{"compound": "InSb", "system": "(110) film, about 14 Å thick", "method": "LDA", "lattice constant a [Å]": 4.561, "lattice constant b [Å]": 6.450, "mean distance to the nearest neighbour [Å]": 2.783, "height between the outermost atoms [Å]": 11.99}
{"compound": "EuGe2-type calcium disilicide", "method": "PBEsol", "lattice constant a [Å]": 3.869, "lattice constant c [Å]": 4.832, "density [g/cm³]": 2.551, "mean distance to the nearest neighbour [Å]": 2.589, "shortest distance between two atoms [Å]": 2.385, "measured": "a = 3.85, c = 5.2 Å (diffraction); CaSi2 (R-3m): density = 2.5 g/cm³ (298 K)"}